Simulation summary

1. AgInMg₂Se₄ (Pmn2₁, #31): r2SCAN+rVV10 shear modulus 14 GPa, Young's modulus 39 GPa
2. yuanjiangite (AuSn): DFT (r2SCAN) shear modulus 24 GPa, Young's modulus 65 GPa [experiment: Young's modulus 71 GPa (δ, polycrystal, resonance)]
3. H-phase AlCTi₂: DFT (r2SCAN) shear modulus 123 GPa, Young's modulus 289 GPa [experiment: shear modulus 118 GPa, Young's modulus 277 GPa (polycrystal, ultrasonic speeds of sound)]
4. CaMgSi (Pnma): DFT (r2SCAN) shear modulus 44 GPa, Young's modulus 104 GPa
5. FeMn₂O₆W (P1, #1): r2SCAN+U shear modulus 53 GPa, Young's modulus 142 GPa
6. cubic SiV₃: DFT (PBEsol) shear modulus 50 GPa, Young's modulus 140 GPa [experiment: Young's modulus 213 GPa (ultrasonic)]
7. MnO₇TeV₂ (P1̄, #2): DFT (r2SCAN) shear modulus 37 GPa, Young's modulus 94 GPa
8. Al₂CaGa₂ (I4/mmm, #139): DFT (r2SCAN) shear modulus 35 GPa, Young's modulus 88 GPa
9. Er2Mo2C3 (C2/m): DFT (r2SCAN) shear modulus 112 GPa, Young's modulus 275 GPa
10. Br₂NbSe₂ (P1̄, #2): r2SCAN+rVV10 shear modulus 16 GPa, Young's modulus 40 GPa
11. B₂BaO₆Zn₂ (P2₁2₁2₁, #19): DFT (r2SCAN) shear modulus 25 GPa, Young's modulus 67 GPa
12. Fe₅Ga₇Y (Imm2, #44): DFT (r2SCAN) shear modulus 67 GPa, Young's modulus 168 GPa
13. ordered ZnTe₀.₅Se₀.₅ (P4̄m2, #115): DFT (r2SCAN) shear modulus 27 GPa, Young's modulus 70 GPa
14. BrCu₂Te (P4mm, #99): DFT (r2SCAN) shear modulus 8 GPa, Young's modulus 21 GPa
15. Cu₂GeHgS₃Se (Cm, #8): r2SCAN+rVV10 shear modulus 27 GPa, Young's modulus 72 GPa
16. Nb₅Ti (C2/m, #12): DFT (r2SCAN) shear modulus 26 GPa, Young's modulus 74 GPa
17. La₂MgO₆Ti (P2₁/c, #14): r2SCAN+rVV10 shear modulus 93 GPa, Young's modulus 234 GPa
18. AsBi₂Th₃ (P3̄m1, #164): r2SCAN+rVV10 shear modulus 34 GPa, Young's modulus 90 GPa
19. AsBa₃Ga₃ (Imm2, #44): DFT (r2SCAN) shear modulus 21 GPa, Young's modulus 52 GPa
20. F₆NiOs (R3̄, #148): DFT (r2SCAN) shear modulus 27 GPa, Young's modulus 68 GPa
21. AlCuTe₄Zn₂ (I4̄2m, #121): DFT (r2SCAN) shear modulus 26 GPa, Young's modulus 67 GPa
22. Ce3InC (Pm-3m): r2SCAN+rVV10 shear modulus 47 GPa, Young's modulus 113 GPa
23. Bi2TeS2 (R-3m): r2SCAN+rVV10 shear modulus 19 GPa, Young's modulus 48 GPa
24. stannite CuGaSe₄Zn₂ (I4̄2m, #121): DFT (r2SCAN) shear modulus 31 GPa, Young's modulus 81 GPa